Calculated properties

- GaAl2PAs2 in P3m1: HSE06+D3(BJ) calculated width of the largest electronic gap close to EF 2.007 eV, calculated energy of the lowest unoccupied state relative to the highest occupied state 2.007 eV
- InGaZnO4 in R3m: WC calculated width of the largest electronic gap close to EF 1.166 eV, calculated energy of the lowest unoccupied state relative to the highest occupied state 1.166 eV; vs measured: InGaZnO4 (R-3m): band gap = 3.5 eV (single crystal)
- MgZn2O3 in Cm: HSE06@PBE calculated width of the largest electronic gap close to EF 3.276 eV, calculated energy of the lowest unoccupied state relative to the highest occupied state 3.276 eV; vs measured: MgZn2O3 (alloy, P63mc): band gap = 3.99 eV (film, optical transmission)
- MgCr2O4 in I4_1/amd, neutral vacant Mg site (Vac_Mg), 28-atom simulation cell: GGA-PBE calculated width of the largest electronic gap close to EF 1.477 eV, calculated energy of the lowest unoccupied state relative to the highest occupied state 0.000 eV; vs measured: MgCr2O4 (Fd-3m): band gap = 2.98 eV (nanostructure)
- HfSSe in P3m1, substitutional Br impurity at the Se site (Br_Se), site fraction 1/9: PBE+D3(BJ) calculated width of the largest electronic gap close to EF 0.662 eV, calculated energy of the lowest unoccupied state relative to the highest occupied state 0.000 eV
- AlN in F-43m, neutral N vacancy, 32-atom cell: HSE calculated width of the largest electronic gap close to EF 3.587 eV, calculated energy of the lowest unoccupied state relative to the highest occupied state 0.000 eV; vs measured: undoped AlN (zincblende, F-43m): band gap = 5.34 eV
- MgZn5O6 in P3m1, neutral O self-interstitial (O_i), 36-atom simulation cell: GGA-PBEsol calculated width of the largest electronic gap close to EF 0.749 eV, calculated energy of the lowest unoccupied state relative to the highest occupied state 0.749 eV
- ilmenite-type MgSnO3: PW91 calculated width of the largest electronic gap close to EF 2.845 eV, calculated energy of the lowest unoccupied state relative to the highest occupied state 2.845 eV; vs measured: MgSnO3 (phase not stated): optical gap = 3.38 eV (film, direct allowed, spray-deposited from 1:1 Mg:Sn solution, annealed at 500 C, Tauc plot)